{"formula": "Ga2Te5", "sg": "I4/m, #87", "experiment": "Ga2Te5 (I4/m): smallest direct gap = 1.36 eV (film, optical absorption corrected for scattering)", "xc": "LDA", "computed largest eigenvalue gap in the neighborhood of the Fermi level [eV]": 0.933, "computed energy gap between occupied and unoccupied states [eV]": 0.933}
{"formula": "CuGaCl2I2", "sg": "P1, #1", "case": "neutral vacancy on the iodine sublattice (site 2 of 2), 36 atoms per supercell", "xc": "CAM-B3LYP", "computed largest eigenvalue gap in the neighborhood of the Fermi level [eV]": 4.316, "computed energy gap between occupied and unoccupied states [eV]": 4.316, "net magnetic moment of the simulation cell (spin only) [μ_B]": 1, "largest on-site spin moment [μ_B]": 0.323}
{"formula": "InGa4Al3N8", "sg": "Cm, #8", "case": "neutral vacancy on the aluminum sublattice (site 2 of 3), 32 atoms per supercell", "xc": "PBEsol", "remark": "doubtful: the moment doesn't fit the electron count, so bands are partly filled on this k-mesh", "computed largest eigenvalue gap in the neighborhood of the Fermi level [eV]": 1.040, "computed energy gap between occupied and unoccupied states [eV]": 0.000}
{"formula": "FeF3", "sg": "I41/amd, #141", "case": "manganese atom occupying an iron lattice site, 1 of 8 replaced", "xc": "r2SCAN", "computed largest eigenvalue gap in the neighborhood of the Fermi level [eV]": 1.038, "computed energy gap between occupied and unoccupied states [eV]": 1.038}
{"formula": "ordered Mg0.25Cd0.75S", "sg": "P-4m2, #115", "xc": "LDA", "computed largest eigenvalue gap in the neighborhood of the Fermi level [eV]": 1.248, "computed energy gap between occupied and unoccupied states [eV]": 1.248}
{"formula": "Ba2HgPSb", "sg": "P-1", "case": "neutral O interstitial, 30-atom cell", "xc": "HSE06", "computed largest eigenvalue gap in the neighborhood of the Fermi level [eV]": 0.801, "computed energy gap between occupied and unoccupied states [eV]": 0.801}
{"formula": "KLuO2", "sg": "R-3m", "xc": "PBEsol", "computed largest eigenvalue gap in the neighborhood of the Fermi level [eV]": 3.662, "computed energy gap between occupied and unoccupied states [eV]": 3.662}
{"formula": "Te4O9", "sg": "R-3, #148", "case": "copper atom occupying a tellurium lattice site (6-fold site), 1 of 8 replaced", "xc": "HSE06", "remark": "doubtful: the run may have ended in a false, metastable or unconverged electronic or spin state", "computed largest eigenvalue gap in the neighborhood of the Fermi level [eV]": 2.286, "computed energy gap between occupied and unoccupied states [eV]": 0.000, "net magnetic moment of the simulation cell (spin only) [μ_B]": 0.000, "largest on-site spin moment [μ_B]": 0.000}
{"formula": "BeTe", "sg": "F-43m, #216", "experiment": "band gap = 2.8 eV (zinc blende, 300 K, indirect, optical reflection)", "xc": "HSE06", "computed largest eigenvalue gap in the neighborhood of the Fermi level [eV]": 2.788, "computed energy gap between occupied and unoccupied states [eV]": 2.788}
{"formula": "In2Ga2Se3Te", "sg": "P1, #1", "xc": "PBEsol+D3(BJ)", "computed largest eigenvalue gap in the neighborhood of the Fermi level [eV]": 0.392, "computed energy gap between occupied and unoccupied states [eV]": 0.392}
{"formula": "Y6ScInN8", "sg": "P2/m, #10", "xc": "r²SCAN0", "computed largest eigenvalue gap in the neighborhood of the Fermi level [eV]": 2.460, "computed energy gap between occupied and unoccupied states [eV]": 2.460}
{"formula": "LiBaBi", "sg": "P63/mmc", "xc": "HSE06", "computed largest eigenvalue gap in the neighborhood of the Fermi level [eV]": 0.967, "computed energy gap between occupied and unoccupied states [eV]": 0.967}
{"formula": "MgC2O4", "sg": "P21/c", "case": "Li substituting for Mg, 1 in 4", "xc": "HSE06", "computed largest eigenvalue gap in the neighborhood of the Fermi level [eV]": 2.788, "computed energy gap between occupied and unoccupied states [eV]": 2.050, "net magnetic moment of the simulation cell (spin only) [μ_B]": 1, "largest on-site spin moment [μ_B]": 0.123}
{"formula": "MgZnSi2P4", "sg": "I-4", "case": "In substituting for Mg, 1 in 5", "xc": "HSE06", "computed largest eigenvalue gap in the neighborhood of the Fermi level [eV]": 1.972, "computed energy gap between occupied and unoccupied states [eV]": 0.000}
{"formula": "Mg2AgAlS4", "sg": "I-42m, #121", "case": "iron atom occupying a magnesium lattice site, 1 of 16 replaced", "xc": "PBEsol", "remark": "doubtful", "computed largest eigenvalue gap in the neighborhood of the Fermi level [eV]": 0.930}
{"formula": "Zr2N2O", "sg": "Immm, #71", "case": "vanadium atom occupying a zirconium lattice site, +3% biaxial strain in the (100) plane (indexed on the ordered cell), 25% V doping", "xc": "LDA", "computed largest eigenvalue gap in the neighborhood of the Fermi level [eV]": 0.785, "computed energy gap between occupied and unoccupied states [eV]": 0.000}